Formula & Space group & Case & Method & Remark & Result & experiment \\
\hline
niobium monophosphide & Pnma, #62 & - & PBE & - & density of states within about 0.2 eV of the Fermi energy 0.378 states/eV per atom & - \\
CuFe$_5$Se$_6$ & P$\bar{3}$m1, #164 & [11$\bar{2}$0] axis strained uniaxially by -3% & PBEsol & doubtful & total magnetic moment per atom 0.55 μ_B/atom & - \\
KI & P63/mmc & at 2 GPa & MACE-MPA-0 (machine-learned potential) & - & cell volume per atom 40.0 Å³ per atom & KI (Fm-3m) at ambient pressure: volume 43.78 Å³/atom (diffraction) \\
InAg$_7$O$_4$ & C2/m, #12 & - & MACE-MPA-0 (machine-learned potential) & - & bulk elastic modulus 41 GPa & - \\
ordered Ba$_{0.5}$Sr$_{0.5}$Pb$_3$ & Fm$\bar{3}$m, #225 & - & PBE & - & cell volume per atom 33.0 Å³ per atom & - \\
AlPt$_2$ & I4/mmm, #139 & - & AM05 & - & cell volume per atom 14.3 Å³ per atom & - \\
In$_2$AlP$_3$ & P3m1, #156 & [0001] axis strained uniaxially by -0.8% & PET-MAD-S 1.6+D3(BJ) (machine-learned potential) & - & cell volume per atom 23.5 Å³ per atom & - \\
In$_3$Sn$_2$ & Fmmm, #69 & +2.4% biaxial strain in (001), no Poisson relaxation & PBE & - & density of states within about 0.2 eV of the Fermi energy 0.527 states/eV per atom & - \\
CrTiVN3 & P3m1 & - & PET-OMat-S (machine-learned potential) & - & elastic stiffness coefficient c$_{44}$ 161.2 GPa; Hill-averaged Poisson ratio 0.275; polycrystalline longitudinal sound velocity 8.458 km s⁻¹; S-wave velocity of the polycrystalline material 4.714 km s⁻¹; θ$_D$^el 750.7 K & - \\
AuLi3 & Fm-3m & - & PBEsol & - & density of states within about 0.2 eV of the Fermi energy 0.330 states/eV per atom; mean magnitude of the group velocity on the Fermi surface 7.275 10⁵ m/s & - \\
Nb$_4$WC$_2$N$_3$ & P$\bar{6}$m2, #187 & - & PBE & - & density of states within about 0.2 eV of the Fermi energy 0.357 states/eV per atom & - \\
TiMo$_2$NbO$_8$ & C2/m, #12 & - & PBE & not the ground state & total magnetic moment per atom 0.23 μ_B/atom & - \\
Ag3Cu3Sn2 & P-6m2 & - & r2SCAN & - & cell volume per atom 16.6 Å³ per atom & - \\
SnMgTiTe$_4$ & R3m, #160 & - & rVV10 & - & ΔH$_f$ -0.46 eV atom⁻¹ & - \\
Li8HfO6 & R-3 & -1% biaxial strain in the (0001) plane & PET-OMat-S (machine-learned potential) & - & cell volume per atom 8.9 Å³ per atom & - \\
Ag$_2$HgV$_2$O$_7$ & P$\bar{4}$2$_1$m, #113 & - & PBE+U & - & cell length a 8.874 angstrom; cell length c 5.314 angstrom & - \\
In$_7$P$_5$As$_2$ & Imm2, #44 & ordered Imm2 structure with 29% unlike-atom pairs & PBEsol & - & cell length a 4.202 angstrom; cell parameter along the b axis 29.41 angstrom; cell length c 5.930 angstrom; crystal density 5.023 g/cm³; mean nearest-neighbor separation 2.557 angstrom & - \\
lutetium orthotantalate & I$\bar{4}$m2, #119 & - & vdW-DF2 & - & theoretical minimum direct band gap 2.824 eV & - \\
ordered Hf$_{0.5}$Zr$_{0.5}$S$_2$ & - & ultrathin sheet, biaxial strain ε$_∥$ = +1% & LDA & doubtful & average electron effective mass 0.47 m0 & - \\
YSc$_4$N$_5$ & Immm, #71 & - & PET-MAD-S 1.6 (machine-learned potential) & - & cell volume per atom 12.0 Å³ per atom & - \\
Cu$_2$Nb$_4$O$_{11}$ & C2/m, #12 & - & r²SCAN+rVV10 & - & cell volume per atom 13.7 Å³ per atom & - \\
wurtzite gallium mononitride & - & uniaxial ε_[11$\bar{2}$0] = +1%, ε$_⊥$ = 0 & PBE & - & mean nearest-neighbor separation 1.973 angstrom; minimum first-shell distance around Ga 1.973 angstrom; first-shell Ga bond distance (max.) 1.980 angstrom & - \\
PbAl2ZrO6 & P4/mmm & - & HSE06@PBE & - & theoretical minimum direct band gap 4.079 eV & - \\
2H-elemental silicon & - & - & GFN1-xTB (tight binding) & - & elastic stiffness coefficient c$_{44}$ 34.63 GPa; Hill-averaged Poisson ratio 0.272; estimated Vickers hardness (empirical correlation) 6.741 GPa; polycrystalline longitudinal sound velocity 8.201 km s⁻¹; S-wave velocity of the polycrystalline material 4.592 km s⁻¹; θ$_D$^el 542.8 K & Si (Fd-3m): microindentation hardness 1150 kgf/mm², longitudinal speed of sound 8.97 km/s, transverse speed of sound 5.33 km/s; Si (diamond cubic, Fd-3m): Poisson's ratio 0.28 (300 K, (100) orientation); Si (phase not stated): Debye temperature 645 K (low-temperature value) \\
Sc$_2$ZnO$_4$ & R3m, #160 & - & rigid-ion Morse (force field) & - & isotropic shear modulus μ (Hill approximation) 55.18 GPa; Young's modulus E in the Hill approximation 149.2 GPa; elastic stiffness coefficient c$_{11}$ 276.8 GPa; elastic stiffness coefficient c$_{12}$ 205.1 GPa; elastic stiffness coefficient c$_{13}$ 91.10 GPa; elastic stiffness coefficient c$_{33}$ 226.1 GPa & - \\
Sr2MnTl2O6 & I4/mmm & - & PBE+U & - & ΔH$_f$ -2.03 eV atom⁻¹ & - \\
BaPbZr2O6 & Fm-3m & - & MACE-MPA-0+D3(BJ) (machine-learned potential) & - & cell volume per atom 14.9 Å³ per atom & - \\
Mn2PBr & P-6m2 & - & PBE & - & density of states within about 0.4 eV of the Fermi energy 0.684 states/eV per atom; spin polarization around the Fermi energy -46.90 %; largest on-site spin moment 4.261 Bohr magnetons & - \\
LaCaAlTiO$_6$ & F$\bar{4}$3m, #216 & - & PBEsol & doubtful & average electron effective mass 1.08 m0 & - \\
KInS$_2$ & R$\bar{3}$m, #166 & biaxially strained by -0.75% in the (0001) plane & PBE & - & directional harmonic mean hole mass ⟨1/m$_h$*⟩⁻¹ 0.669 m0 & - \\
Mo$_2$NbCN$_2$ & P3m1, #156 & - & PET-OMAD-S (machine-learned potential) & - & softest optical mode frequency at q = 0 (negative if unstable) 142.3 1/cm & - \\
elemental cerium & P6$_3$/mmc, #194 & - & PBEsol & - & cell length c 5.662 angstrom & - \\